HSE06 predicts that Cl1 Fe1 O4 W1 (Pmmn, #59) (spiral magnetic structure, 90° turn angle) has a highest spin moment of any atom of 4.189 μ_B and an energy relative to the FM-initialized state of -2.986 meV per Fe atom.
HSE06 gives Mn2Cl2BrI (Cm) (spins 120° spiral) a highest spin moment of any atom of 4.572 μ_B and an energy difference ΔE with respect to the FM-initialised solution of -0.761 meV per Mn atom.
MS-PBEl predicts that MnCr2SiSe6 (R3) (+2% biaxial strain in the (0001) plane, other dimensions held) has a highest spin moment of any atom of 4.387 μ_B.
PBEsol+SOC gives Al2 Co1 O6 Sr2 (C2/m, #12) a highest spin moment of any atom of 2.574 μ_B and a highest atom-resolved orbital moment mL in absolute value of 0.144 μ_B.
HSE06 gives RuF2Br2 (Cmmm) (remark: not the ground state) a highest spin moment of any atom of 1.362 μ_B.
revTPSS predicts that O (R3̄m, #166) (at 1.5 GPa) has a highest spin moment of any atom of 0.803 μ_B and an optical transition energy (median) of 14.74 eV.
r2SCAN predicts that Cs1 Er1 O2 (R3̄m, #166) (using the CsScO₂ cell parameters) has a highest spin moment of any atom of 2.864 μ_B.
PBEsol gives Co1 Cr1 Li2 O4 (C2/m, #12) (uniaxially strained by +0.5% along [001]) a highest spin moment of any atom of 2.588 μ_B, a strain-induced change in total energy of 0.136 meV per atom and a tension-positive uniaxial stress of 1.351 GPa.
r2SCAN predicts that Ba1 Co2 F6 (P3̄1m, #162) has a highest spin moment of any atom of 2.763 μ_B and an optical transition energy (median) of 13.28 eV.
HSE06 predicts that Sn3 U1 (P4/mmm, #123) (+4.5% (110) biaxial strain) (remark: doubtful: the result may have an error that comes from the set-up or the analysis) has a highest spin moment of any atom of 2.565 μ_B.
PBEsol+SOC gives Br6 Ge1 Mn2 (C2/m, #12) a highest spin moment of any atom of 4.403 μ_B and a highest atom-resolved orbital moment mL in absolute value of 0.012 μ_B.
HSE06 predicts that Ir8 Mn1 Re1 (P4/m, #83) (spiral magnetic structure, 120° turn angle) has a highest spin moment of any atom of 3.909 μ_B.
r2SCAN predicts that Y2MnZrS6 (R3) (spins up-up-down) has a highest spin moment of any atom of 4.305 μ_B and an energy difference ΔE with respect to the FM-initialised solution of -3.568 meV per Mn atom.
LDA gives orthorhombic CrI₂ a highest spin moment of any atom of 3.612 μ_B. In the lab, it shows an ordered moment of 2.95 μB (for Cr, 8 K, time-of-flight neutron powder diffraction).
r2SCAN predicts that Cl6 In1 K1 Ti1 Tl1 (R3, #146) (-1% (112̄0) biaxial strain) has a highest spin moment of any atom of 0.871 μ_B, a strain-induced change in total energy of -0.534 meV per atom and a mean biaxial stress (tension positive) of -0.233 GPa.
r2SCAN gives Ba1 C2 Co1 O6 (R3̄m, #166) (magnetic moments reversed on every other (101̄1) plane) a highest spin moment of any atom of 2.656 μ_B and a relative energy (reference: run with ferromagnetic initial moments) of -380.2 meV per Co atom.
WC predicts that Al1 Mn1 Sn1 (P4/nmm, #129) (UUDD spin arrangement) has a highest spin moment of any atom of 2.146 μ_B and an energy difference ΔE with respect to the FM-initialised solution of 64.49 meV per Mn atom.
PBEsol predicts that Cu1 Mn2 Se4 (Fd3̄m, #227) (noncoplanar tetrahedral spin state) has a highest spin moment of any atom of 2.667 μ_B and an energy difference ΔE with respect to the FM-initialised solution of 19.57 meV per Mn atom.
HSE06 predicts that As2 Cu3 O8 (P1̄, #2) (uniaxially strained by -1.5% along [100]) (remark: not the ground state) has a highest spin moment of any atom of 0.788 μ_B, a strain-induced change in total energy of 0.777 meV per atom and a tension-positive uniaxial stress of -1.324 GPa.
PBEsol predicts that Cu1 O6 V2 (P1̄, #2) (+2% [001] uniaxial strain, lateral dimensions fixed) has a highest spin moment of any atom of 0.567 μ_B, a strain-induced change in total energy of 1.749 meV per atom and a tension-positive uniaxial stress of 2.233 GPa. When unstrained Cu1 O6 V2 (triclinic, P-1) is measured, the ordered moment is 0.7 μB (for Cu, 0 K, powder neutron diffraction with NMR extrapolation).
r²SCAN+rVV10 predicts that Co1 Ge1 O2 (Cm, #8) (remark: not the ground state) has a highest spin moment of any atom of 1.094 μ_B.
LDA+U gives Cu2 Ni1 O2 (C2/c, #15) (parallel spin alignment) a highest spin moment of any atom of 1.519 μ_B.
LDA+U predicts that Cd1 Ni1 O2 (Pmmm, #47) (using the MgNiO₂ cell parameters) has a highest spin moment of any atom of 1.619 μ_B.
PBEsol+U predicts that Ba3 Hf1 Mn2 O9 (P3m1, #156) has a highest spin moment of any atom of 2.983 μ_B.
BEEF-vdW predicts that Al1 N1 Nd2 O3 (I4mm, #107) has a highest spin moment of any atom of 2.905 μ_B.
HSE06 gives CoC₄N₂H₄Br₂ (Cmmm, #65) a highest spin moment of any atom of 2.667 μ_B.
WC predicts that C4H14I2CoN2O6 (P21/c) has a highest spin moment of any atom of 2.451 μ_B.
AM05+SOC gives B4 U1 W1 (Cmmm, #65) a highest spin moment of any atom of 0.325 μ_B and a highest atom-resolved orbital moment mL in absolute value of 0.439 μ_B.
HSE06 gives Co1 Cr1 O6 Pr2 (R3̄, #148) a highest spin moment of any atom of 2.396 μ_B.
rev-vdW-DF2 gives Mn1 Se1 (P3̄m1, #164) (+1% (0001) biaxial strain) a highest spin moment of any atom of 3.700 μ_B, an optical transition energy (median) of 3.014 eV, a strain-induced change in total energy of 0.987 meV per atom and a mean biaxial stress (tension positive) of 0.752 GPa.
PBEsol+SOC predicts that Cl6 Na2 Os1 (R3̄, #148) (-1% (0001) biaxial strain) has a highest spin moment of any atom of 1.057 μ_B and a highest atom-resolved orbital moment mL in absolute value of 0.353 μ_B.
LDA gives O4 Ti1 V1 (C2/m, #12) a highest spin moment of any atom of 0.863 μ_B.